Calculated properties

We ran PBEsol on ThTi2O6 in C2/m (+3% uniaxial strain parallel to [001]) and found that its mean atomic volume is 12.9 Å^3/atom. Experiment gives unstrained ThTi2O6 (C2/m) a volume of 12.84 Å³/atom (diffraction).